First-principles data

Au5Pd (P4/mmm) by PBEsol+DMFT → largest persistent d-electron local moment in the paramagnet 0.015 μ_B, largest equal-time local magnetic moment of any d shell 0.604 μ_B, quasiparticle mass enhancement 1.008
In2SiGeO6 (P31m) by HLE16 → effective mass of electrons 0.33 m_0
LaSi3Ge2 (Imm2) by hybrid DFT (HSE06) → E_f -0.17 eV atom⁻¹
NbRuPd (P63/mmc) by hybrid DFT (HSE06) → E_f -0.30 eV atom⁻¹
GeS2 (I-42d) by DFT (r2SCAN) → average volume per atom 24.2 Å³/atom; vs experiment: volume 22.88 Å³/atom (diffraction)
PbCd2S3 (Imm2) by DD-RSH-CAM → calculated energy gap 2.83 eV
Cs2BiOF5 (I4mm) by SevenNet-l3i5 (machine-learned potential) → E_f -2.21 eV atom⁻¹
TaMoPt6 (P-6m2) by SCAN → D(E) averaged from about 0.2 eV below to about 0.2 eV above EF 0.518 states/eV per atom